Simulation summary

Task: estimate the CHGNet 0.3.0 (machine-learned potential) result for Si8Ti3V (C222) (+1% equibiaxial strain in (001)).
Answer: volume per atom 13.9 A^3/atom

Task: estimate the revPBE result for LaAl4 (I4/mmm) (remark: without LO-TO splitting).
Answer: highest Γ-point phonon frequency 367 cm^-1

Task: estimate the r2SCAN+rVV10 result for tungsten trisulfide (WS3) (P6/mmm) (remark: doubtful: it includes the strain energy of another functional's geometry).
Answer: energy relative to the P4/ncc phase 336.2 meV/atom

Q: What does LDA give for TiSi (Cmmm) (-0.8% uniaxial strain along [001])?
A: The volume per atom is 13.8 A^3/atom.

Q: What does Vashishta (force field) give for zinc blende indium phosphide (F-43m)?
A: The isotropic shear modulus μ (Hill approximation) is 30.30 GPa, the aggregate Young's modulus Y (VRH) is 79.76 GPa, the C11 is 102.2 GPa, the C12 is 57.35 GPa and the C44 is 37.07 GPa.
Measurements on it find a shear modulus of 34.3 GPa (isotropic average of measured elastic constants), a Young's modulus of 86 GPa, a C11 of 102.2 GPa (single crystal, 298 K), a C12 of 57.6 GPa (single crystal, 298 K) and a C44 of 45.6 GPa (298 K).

Task: estimate the HSE06@PBE result for ordered In0.5Ga0.5S0.5Te0.5 (Pm).
Answer: calculated E_g^dir 1.608 eV

Q: What does PBEsol give for MgO3Zn2 (P3m1)?
A: The volume per atom is 11.8 A^3/atom.

Q: What does PBE give for tin dioxide (SnO2) (P3121)?
A: The mass density is 4.550 g cm⁻³, the nearest-neighbor distance averaged over all atoms is 1.971 Å, the unit cell dimension a is 5.464 Å, the cell length c is 6.382 Å and the shortest distance between tin and a neighbouring atom is 1.971 Å.
In the lab, SnO2 (P42/mnm) shows a density of 7 g/cm³ (288 to 298 K).